Calculated properties

DFT (PBEsol) run on NiFe2Mn2 in #107, +0.5% uniaxial strain along [001] (remark: doubtful; without LO-TO splitting) finished: ω_max(Γ) = 310 1/cm
r²SCAN+SOC run on Zn3Ba2Si in #187 finished: density of states within about 0.2 eV of the Fermi energy = 0.491 states/eV per atom
DFT (r2SCAN) run on Mo2Rh in I4/mmm finished: electrical resistivity at 300 K = 9.4 μΩ-cm
r²SCAN+D3(BJ) run on Ca2TlIO6 in R3 (remark: without LO-TO splitting) finished: ω_max(Γ) = 695 1/cm
rMGGAC run on Zn4BeS3Te2 in #160 finished: calculated band-gap energy = 1.49 eV
MS-PBEl run on BaSe3 in #7 (remark: doubtful: it relaxed to a cell whose proportions differ from the given one's by over 8%) finished: enthalpy of formation = -1.10 eV/atom
DFT (r2SCAN) run on Al2TlIn2Sb5 in #44, at 3 GPa finished: a = 4.464 Å, unit-cell parameter b = 22.31 Å, c-axis length = 6.285 Å, crystallographic density D_x = 5.819 g/cm³, mean nearest-neighbor separation = 2.689 Å, shortest bond length from Sb to its first coordination sphere = 2.623 Å
DFT (r2SCAN) run on Al4PAs3 in R3m, at 6 GPa finished: calculated smallest direct gap = 2.539 eV
PET-MAD-S 1.6 (machine-learned potential) run on NbAs in #109 finished: volume per atom = 17.6 Å3/atom; vs experiment: volume = 17.39 Å³/atom (diffraction)
mBEEF run on Au3Cu in Pm-3m, +2% biaxial strain in the (110) plane finished: E_strain = 5.424 meV per atom, mean in-plane normal stress in the tension-positive convention = 3.930 GPa
DFT (PBEsol) run on Fe2Pt5Ni in #139 (remark: without LO-TO splitting) finished: ω_max(Γ) = 233 1/cm
r²SCAN+D3(BJ)-ATM run on 2H-GaP finished: calculated band-gap energy = 1.74 eV; vs experiment: GaP (P63mc): band gap = 2.19 eV (nanostructure, film, 10 K, photoluminescence excitation)
DFT-LDA run on ZrVO4 in Pc finished: density of states within about 0.4 eV of the Fermi energy = 0.405 states/eV per atom, degree of spin polarisation around E_F = 85.84 %, maximum local spin moment = 0.945 Bohr magnetons
hybrid DFT (HSE06) run on ThCdK2Te2S2 in #10 finished: calculated band-gap energy = 1.73 eV
DFT (r2SCAN) run on NiFePt2Ca4N2 in #139, +0.8% biaxial strain in the (001) plane finished: softest optical mode frequency at q = 0 (negative if unstable) = 33.43 1/cm
DFT (r2SCAN) run on ordered Ga0.4Al0.6Sb in #119 finished: softest optical mode frequency at q = 0 (negative if unstable) = 50.70 1/cm